DFT results

Formula & Symmetry & Case & Theory & Calculated band gap [eV] & experiment \\
\hline
GaTeCl & Pnnm & - & HSE06 & 3.0 & - \\
AgPtAsS$_2$ & Cmc2$_1$ & - & r2SCAN+rVV10 & 0.2 & - \\
Cs2CuAuBr6 & I4/mmm & - & HSE06 & 0.9 & - \\
thallium hexachloroplatinate & #225 & - & HSEsol & 2.8 & - \\
monoclinic Cu$_2$SiS$_3$ & Cc & - & HSE06 & 2.5 & band gap 2.56 eV (powder) \\
Li$_6$Ca$_3$Mg$_2$O$_8$ & R$\bar{3}$m & - & HSE06 & 6.2 & - \\
Ta$_5$Hg & P4/mmm & no spin & r2SCAN+rVV10 & 0.0 & - \\
LiSrF3 & R-3c & - & HSE06 & 9.7 & - \\
BaCdS2 & Pnma & - & HSE06 & 2.6 & - \\
B1 CaSe & - & - & an optimally tuned hybrid with spin-orbit coupling & 3.6 & band gap 3.85 eV (NaCl type, single crystal, 2 K, indirect, X conduction band to Gamma valence band) \\
Sr$_2$SiSe$_4$ & Ama2 & - & HSEsol & 3.4 & - \\
barium titanium nitride (BaTiN₂) & P4/nmm, tetragonal & - & HSE06 & 1.8 & - \\
SrPd$_2$AlGe & I4mm & - & r2SCAN & 0.0 & - \\
Li$_4$FeN$_2$ & Immm & - & r2SCAN & 0.0 & - \\
Ag$_2$F$_5$ & C2/m & - & r2SCANh & 1.4 & - \\
K$_2$ThO$_3$ & C2/m & - & PBE & 3.7 & - \\